DFT results

Q: What does strained cells' levels (r2SCAN, without spin-orbit coupling) give for triclinic Na$_{2}$ZnPbSn$_{4}$ in P1 (temperature: 600, bands: hse06, carriers: holes, doping: 19)?
A: The holes' deformation potential is 2.1 eV.

Q: What does r2SCAN give for hexagonal Re$_{2}$B in P6$_{3}$/mmc?
A: The net magnetic moment is 0.00 μB per atom.

Q: What does r2SCAN give for cubic NiBe in Pm-3m?
A: The density is 6.49 g/cm³, the energy above competing phases is -80 meV/atom, the cohesive energy is 4.68 eV/atom and the states at Fermi level is 0.53 per eV per atom.
Experiment gives NiBe (Pm-3m) a density of 6.252 g/cm³ (X-ray density).

Q: What does r2SCAN give for the (111) surface of Co3Ge3Si4 in Im-3m (no spin)?
A: The work function is 4.50 eV.

Q: What does r2SCAN+rVV10 give for orthorhombic CuMg$_{2}$Se$_{6}$ in Pbca (remark: the magnetic order is undecided)?
A: The largest atomic moment is 0.07 μB, the magnetisation is 0.01 T, the size of the spin polarisation at Fermi level is 7 % and the lead of parallel spins over the best other order is 1 meV per magnetic atom.

Q: What does r2SCAN give for tetragonal HfVTe in P4/nmm?
A: The net magnetic moment is 0.00 μB per atom.

Q: What does r2SCAN+U give for orthorhombic Zn$_{2}$VO$_{4}$ in Imma?
A: The formation energy is -2.02 eV per atom.

Q: What does r2SCAN give for cubic CsAlTiO$_{4}$(111) surface in F-43m (remark: may be polar)?
A: The surface energy is 1.16 J/m².

Task: estimate the r2SCAN result for W4ReN3 in P3m1.
Answer: bulk modulus 386 GPa

Task: estimate the Boltzmann equation in PET-MAD, on a structure that the potential relaxed and DFT didn't result for ZnSc2O4 in Fd-3m (temperature: 300).
Answer: share of the lattice thermal conductivity that is tunnelling between modes at 300 K by the Boltzmann equation in a learned potential 4.37 %, share of the heat-carrying phonons' scattering that is by four-phonon collisions at 300 K by the Boltzmann equation in a learned potential 5.7 %, free path beyond which half of the heat is carried at 300 K by the Boltzmann equation in a learned potential 74.3 nm, lattice thermal conductivity along a at 300 K by the Boltzmann equation in a learned potential 13.81 W/(m K), lattice thermal conductivity along b at 300 K by the Boltzmann equation in a learned potential 13.81 W/(m K) and lattice thermal conductivity along c at 300 K by the Boltzmann equation in a learned potential 13.81 W/(m K)

Task: estimate the phonons at Γ and the response to a field (r2SCAN) result for triclinic LiMoO$_{2}$ in P-1 (temperature: 900, bands: hse06, carriers: holes, doping: 19).
Answer: static permittivity, as AMSET was given it 18.4 and polar phonon's effective energy 67 meV

Q: What does r2SCAN+rVV10 give for KSn3RuF3 in Pm-3m, #221?
A: The net magnetic moment is 0.00 μB per atom.

Task: estimate the r2SCAN result for triclinic Sr$_{3}$Ga$_{3}$N$_{5}$(10-1) surface in P-1.
Answer: surface energy 0.86 J/m²

Q: What does r2SCAN's bands fitted to HSE06's (with spin-orbit coupling) give for Th3P4-type Th$_{3}$As$_{4}$ (temperature: 600, bands: hse06, carriers: electrons, doping: 19)?
A: The band gap of the bands used, in HSE06 with spin-orbit coupling is 0.43 eV.

Task: estimate the r2SCAN result for chalcopyrite ZnGeSb$_{2}$ in I-42d (gap: own, wavelength: 589, thickness: 500).
Answer: calculated height of the onset of absorption above the band gap 0.12 eV, calculated Kane energy of the transition across the least direct gap 5.26 eV, refractive index at 589 nm 4.21 and birefringence at 589 nm 0.709

Task: estimate the HSE06 result for olivine-type Mg$_{2}$GeS$_{4}$.
Answer: calculated band gap 3.48 eV

Q: What does r2SCAN's bands fitted to HSE06's (with spin-orbit coupling) give for monoclinic HgTe$_{6}$ in C2?
A: The band gap of the bands used, in HSE06 with spin-orbit coupling is 0.91 eV.

Task: estimate the r2SCAN result for cubic ScIr$_{2}$In in Fm-3m.
Answer: bulk modulus 194 GPa

Task: estimate the r2SCAN, Reuss's bound at 300 K result for 2H-CuAlO$_{2}$ in P6$_{3}$/mmc.
Answer: Reuss bulk modulus at 300 K by r2SCAN 174.0 GPa
In the lab, CuAlO2 (R-3m) shows a bulk modulus of 200 GPa (high-pressure X-ray diffraction).

Task: estimate the r2SCAN+U result for hexagonal LuCuO$_{2}$ in P6$_{3}$/mmc.
Answer: volume 14.5 Å³ per atom

Task: estimate the r2SCAN result for Zn2PbN in P6_3/mmc, #194.
Answer: volume 16.3 Å³ per atom

Task: estimate the r2SCAN result for hexagonal MoRe$_{3}$Os$_{4}$ in P-6m2.
Answer: formation energy -0.02 eV per atom

Q: What does a fit to the RPA's screening (on r2SCAN's bands) give for tetragonal BaHfN$_{2}$ in P4/nmm?
A: The inverse range of the screening is 1.36 Å⁻¹.

Task: estimate the r2SCAN result for LiBO2 in R-3m.
Answer: formation energy -2.31 eV per atom
In the lab, LiBO2 (P21/c) shows a formation enthalpy of -1032.2 kJ/mol (298.15 K).